| Formula | Symmetry | System | Method | Remark | Result | measured |
|---|---|---|---|---|---|---|
| Li$_2$TaNbO$_6$ | R3, #146 | at 2.5 GPa | PBE | doubtful | m$_e$* 3.68 mₑ | - |
| LiFeNbO$_4$ | Imma, #74 | [100], [010] shear strain component = +4.5% | PBE | - | net magnetization 0.57 μB/atom | - |
| MnCo3PbGe3 | R3 | - | optB88-vdW | doubtful: it includes the strain energy of another functional's geometry | formation enthalpy 0.12 eV atom⁻¹ | - |
| Ba5Cl2Br8 | P4/n | - | PBEsol | - | C$_{33}$ 23.41 GPa; C$_{44}$ 12.18 GPa; Hill-averaged Poisson ratio 0.300; isotropic aggregate V$_P$ 2.941 km s⁻¹; v$_t$ (polycrystal) 1.571 km s⁻¹; θ$_D$ from elastic constants 161.6 K | - |
| ordered MoSe$_{0.5}$Te$_{1.5}$ | P3m1, #156 | at 1 GPa | PBE0@PBE | - | computed energy band gap 1.54 eV | - |
| InAlAsSb | Pmm2 | - | vdW-DF-cx | - | lowest Γ-point phonon frequency excluding acoustic modes (imaginary reported as negative) 52.97 cm^-1 | - |
| HfZr$_2$SnO$_8$ | C222, #21 | - | LDA | - | computed energy band gap 3.94 eV | - |
| Co$_6$AgNi | P-6m2, #187 | - | LDA | doubtful: it includes the strain energy of another functional's geometry | formation enthalpy 0.19 eV atom⁻¹ | - |
| wurtzite ZnSe | P63mc | +3% biaxial strain in the (0001) plane | PET-MAD-S 1.6 (machine-learned potential) | without LO-TO splitting | highest Γ-point phonon frequency 207 cm^-1 | unstrained ZnSe (zinc blende, F-43m): highest zone-centre phonon = 205 cm⁻¹ (powder, 300 K, Raman scattering) |
| HgZnS2 | P3m1 | - | optB88-vdW | - | m$_e$* 0.07 mₑ | - |
| Cu3In2GaO6 | P-3m1 | - | MACE-MPA-0 (machine-learned potential) | - | cell volume per atom 13.4 Å³ per atom | - |
| ReSSe | R3m, #160 | - | r2SCAN+rVV10 | - | DOS within ~0.2 eV of E$_F$ 0.682 states/eV per atom; ⟨v$_F$⟩ 3.569 10⁵ m/s | - |
| TlGaSeTe | Ima2, #46 | - | PBE | - | energy per atom referenced to the Fmmm atomic arrangement 1.875 meV per atom | - |
| SrPbF$_4$ | P4/nmm, #129 | - | LDA | - | m$_e$* 0.63 mₑ | - |
| Mo$_3$B | Cmcm, #63 | - | PET-OMat-S (machine-learned potential) | without LO-TO splitting | highest Γ-point phonon frequency 560 cm^-1 | - |
| IrCo2 | P-3m1 | - | PBE | not the ground state | DOS within ~0.2 eV of E$_F$ 1.294 states/eV per atom; ⟨v$_F$⟩ 3.204 10⁵ m/s; spin polarization ratio near the Fermi energy -17.03 %; maximum atom-resolved spin moment 1.670 Bohr magnetons | - |
| lutetium niobate (LuNbO$_4$) | Pmc2$_1$, #26 | - | MACE-MPA-0 (machine-learned potential) | - | formation enthalpy -3.19 eV atom⁻¹ | - |
| ordered Cd$_{0.5}$Zn$_{0.5}$Te | P3m1, #156 | - | PBE | - | cell volume per atom 32.8 Å³ per atom | - |
| TaNbSe$_3$Te | P3m1, #156 | - | r2SCAN+rVV10 | - | DOS within ~0.2 eV of E$_F$ 0.902 states/eV per atom | - |
| ordered Sn$_{0.5}$Si$_{2.5}$N$_4$ | R-3m, #166 | - | PET-OMat-S (machine-learned potential) | without LO-TO splitting | highest Γ-point phonon frequency 881 cm^-1 | - |
| Fe$_2$PtNi | Pmm2, #25 | (010) in-plane biaxial strain of -0.5% | EAM (force field) | - | cell volume per atom 11.6 Å³ per atom | - |
| cubic lithium bismuthide | Fm-3m, #225 | -1.5% [111] uniaxial strain | LDA (VWN) | - | harmonic mean of the directional hole effective masses 0.188 mₑ | - |
| Ge$_5$SnSiC$_5$ | Pm, #6 | - | PBEsol | - | DOS within ~0.4 eV of E$_F$ 0.138 states/eV per atom | - |
| Ag$_2$PdSn | Pm, #6 | - | r2SCAN+rVV10 | - | DOS within ~0.2 eV of E$_F$ 0.347 states/eV per atom | - |